LaTlSeTe in P-6m2, No. 187
functional: PET-OMat-S (machine-learned potential)
E_form: -1.30 eV per atom

LaNi2In in Amm2, No. 38
functional: RPA@r2SCAN
E_form: -0.30 eV per atom

Au4In in I4/m, No. 87
functional: DFT-HSE06
E_form: -0.12 eV per atom

BaSrCuAsO in Cm, No. 8
functional: r2SCAN+D4
E_form: -1.60 eV per atom

Sc2TiAs3 in I4/mmm, No. 139
functional: DFT (LDA)
remark: doubtful: it includes the strain energy of another functional's geometry
E_form: -1.24 eV per atom

PdAgSn6 in R-3, No. 148
functional: DFT-r2SCAN
E_form: 0.03 eV per atom

Ti2RuGe2 in P4/mbm, No. 127
functional: r2SCAN+SOC
E_form: -0.63 eV per atom

Ir2Te in P63/mmc, No. 194
functional: MS0
E_form: 0.34 eV per atom

Mg2AgBr5 in Cmcm, No. 63
functional: DFT (LDA)
E_form: -1.33 eV per atom

TaZr2TiN2 in Amm2, No. 38
functional: DFT-r2SCAN
E_form: -1.30 eV per atom

LaAu2Cd2 in I4/mmm, No. 139
functional: DFT-HSE06
E_form: -0.58 eV per atom

InSeBr (indium selenide bromide) in P63mc, No. 186
functional: vdW-DF3-opt2
E_form: -0.77 eV per atom

RhCu2Al4 in Cmmm, No. 65
functional: MACE-MPA-0 (machine-learned potential)
E_form: -0.49 eV per atom

MgSn2Se2Te in Fmm2, No. 42
functional: DFT-r2SCAN
remark: doubtful: it includes the strain energy of another functional's geometry
E_form: -0.60 eV per atom

ordered SrMg0.25Zn0.75Ge in Imm2, No. 44
functional: DFT-HSE06
remark: doubtful: it includes the strain energy of another functional's geometry
E_form: -0.54 eV per atom

LaRuPbSi in P21/m, No. 11
functional: DFT-PBEsol
E_form: -0.68 eV per atom

BaLa2Co in R-3m, No. 166
functional: AM05
E_form: -0.01 eV per atom

Pb3S2Te in C2/m, No. 12, C2/m order
functional: optPBE-vdW
E_form: -0.58 eV per atom

Mo3Ir4Co in Cmm2, No. 35
functional: DFT-PBEsol
E_form: -0.10 eV per atom

Fe3Co2PtNi2 in Fmmm, No. 69
functional: DFT-HSE06
remark: doubtful: the cell isn't fully relaxed
E_form: -0.30 eV per atom

PdS (palladium sulfide) in P63/mmc, No. 194
functional: DFT (LDA)
E_form: -0.34 eV per atom
experiment: PdS (P42/m): formation enthalpy = -75 kJ/mol, or -0.389 eV/atom

ordered In0.25Sc0.25Al0.5N in P3m1, No. 156
functional: MACE-MPA-0 (machine-learned potential)
E_form: -1.06 eV per atom

MgCoC4N4Se4 in I-4
functional: DFT-PBEsol
E_form: 0.22 eV per atom

CrB-type YGe
functional: optB88-vdW
E_form: -0.88 eV per atom

Hf4CrC2Te in P-6m2
functional: PET-OMat-S (machine-learned potential)
E_form: -0.51 eV per atom

ordered Sr0.5Ca0.5ZrO3 in P4/mmm, No. 123
functional: DFT-PBEsol
E_form: -3.29 eV per atom

IrPO2F6 in Cmmm, No. 65
functional: rev-vdW-DF2
E_form: -1.45 eV per atom

SnTe3 in P4/nmm, No. 129, started as P4/nmm
functional: rVV10
E_form: -0.11 eV per atom

TaAu2 in Immm
functional: DFT-r2SCAN
E_form: -0.05 eV per atom

ordered In0.75Ga0.25Sb in R-3m, No. 166
functional: DFT-r2SCAN
E_form: -0.01 eV per atom

ordered Mg0.625Cd0.375 in Cmmm, No. 65
functional: DFT (LDA)
remark: doubtful: it includes the strain energy of another functional's geometry
E_form: -0.10 eV per atom

rhombohedral perovskite potassium niobate
functional: RPA@r2SCAN
E_form: -2.70 eV per atom
experiment: KNbO3 (orthorhombic perovskite, Amm2): formation enthalpy = -1336 kJ/mol (powder, 298 K, oxide melt solution calorimetry with thermochemical cycle)